Simulation summary

Within PET-MAD-S 1.6+D3(BJ) (machine-learned potential), In2SeS (space group P3m1) is found to have a cell volume per atom of 27.7 Å^3/atom. B6P5N (space group P31m) was studied in MACE-MPA-0 (machine-learned potential), where its cell volume per atom equals 11.2 Å^3/atom. Within DFT (PBEsol), HfTa2C3 (space group P-3m1) is found to have a cell volume per atom of 11.4 Å^3/atom. 2H-tantalum disulphide (space group P6_3/mmc) was studied in PBE+D3(BJ), where its cell volume per atom equals 18.9 Å^3/atom. In experiments on it, the volume is 19.18 Å³/atom (diffraction). tetragonal scheelite BiVO4 (space group I41/a) was studied in DFT (PBEsol), where its cell volume per atom equals 12.6 Å^3/atom. Experiment gives BiVO4 (Pbcn) a volume of 13.44 Å³/atom (diffraction). Within DFT-LDA, C (space group R-3m) is found to have a cell volume per atom of 8.8 Å^3/atom. As measured, C (Fd-3m) has a volume of 5.67 Å³/atom (303 K, diffraction). TiTaGe2Si2 (space group F222) was studied in SevenNet-l3i5 (machine-learned potential), where its cell volume per atom equals 15.5 Å^3/atom. AgCuZn2 (space group P4/mmm) was studied in DFT (PBE), where its cell volume per atom equals 14.6 Å^3/atom. D03 Ti3Nb was studied in DFT (PBE), where its cell volume per atom equals 17.4 Å^3/atom. Cd3SSeTe (space group Cm) was studied in DFT (PBEsol), where its cell volume per atom equals 28.8 Å^3/atom. Within DFT-LDA, Ga3P2As (space group I-4m2) is found to have a cell volume per atom of 20.3 Å^3/atom. Ge2Sb4S3Te5 (space group Pm) was studied in rev-vdW-DF2, where its cell volume per atom equals 28.3 Å^3/atom. Within LAK, RhAl (space group R-3m) is found to have a cell volume per atom of 13.6 Å^3/atom. Within PW91, ScAlN2 (space group P4/mmm) is found to have a cell volume per atom of 10.1 Å^3/atom. Within DFT (PBEsol), In2Al5Ga3Sb10 (space group Pm) is found to have a cell volume per atom of 30.1 Å^3/atom. LiZnPTeSe3 (space group P1) was studied in rev-vdW-DF2, where its cell volume per atom equals 26.4 Å^3/atom. Within DFT-LDA, SnSiGe2 (space group Cm) is found to have a cell volume per atom of 23.8 Å^3/atom. Hg3Zn3TeS2Se3 (space group P31m) was studied in DFT (PBE), where its cell volume per atom equals 26.6 Å^3/atom. simple cubic germanium (space group Pm-3m) was studied in r2SCAN meta-GGA, where its cell volume per atom equals 19.1 Å^3/atom. When Ge (Fd-3m) is measured, the volume is 22.64 Å³/atom (298 K, diffraction). Nb3VN4 (space group P-6m2) was studied in SevenNet-l3i5 (machine-learned potential), where its cell volume per atom equals 10.5 Å^3/atom. Within DFT-LDA, cubic zinc telluride is found to have a cell volume per atom of 26.6 Å^3/atom. As measured, it has a volume of 28.22 Å³/atom (diffraction). Within DFT (PBE), Si2GeO6 (space group C2) is found to have a cell volume per atom of 13.7 Å^3/atom. Within DFT (PBEsol), hcp gold is found to have a cell volume per atom of 17.1 Å^3/atom. As measured, it has a volume of 17.77 Å³/atom (diffraction). Within DFT (PBE), Pb2RuSnO6 (space group I4/m) is found to have a cell volume per atom of 13.4 Å^3/atom.